Calculated properties

According to PET-MAD-S 1.6 (machine-learned potential), In7N3Sb2As2 (space group P1) (at 2 GPa) has a mean atomic volume of 22.7 Å^3/atom. According to hybrid DFT (HSE06), SrCoIn (space group Pnma) has a mean atomic volume of 22.8 Å^3/atom. According to PET-OMat-S (machine-learned potential), MnRu2Ga (space group R-3m) (+0.75% equibiaxial strain in (10-10)) has a mean atomic volume of 13.6 Å^3/atom. At the DFT-LDA level, LiGe2 (space group R-3m) shows a mean atomic volume of 18.4 Å^3/atom. According to HSE06+D3, CS14 (space group R-3m) (at a pressure of 1.5 GPa) has a mean atomic volume of 24.0 Å^3/atom. When CS14 (R-3m) at ambient pressure is measured, the volume is 25.30 Å³/atom (diffraction). At the DFT (r2SCAN) level, MgMn2Hg2Te5 (space group Cm) (moments aligned ferromagnetically) shows a mean atomic volume of 33.7 Å^3/atom. According to hybrid DFT (HSE06), Mg4La4BiSb3O2 (space group Amm2) has a mean atomic volume of 23.5 Å^3/atom. According to DFT (r2SCAN), Pb2CdSnTe4 (space group P2/m) has a mean atomic volume of 32.5 Å^3/atom.